magnesium iodide, free-standing 2D crystal, -0.8% uniaxial strain in its plane, at right angles to a shortest lattice vector | HSE06@PBE | theoretical Eg (direct): 5.081 eV
wurtzite zinc telluride | DFT-PBEsol | V/N: 28.0 Å^3/atom; vs expt.: volume = 27.59 Å³/atom (diffraction)
Ga3SbS4 (space group I4/mmm) | DFT-r2SCAN | density of electronic states g(E) within roughly 0.2 eV on either side of the Fermi level: 0.422 states/eV per atom
ScInAl₂N₄ (space group No. 123) | SCAN | theoretical Eg (direct): 1.457 eV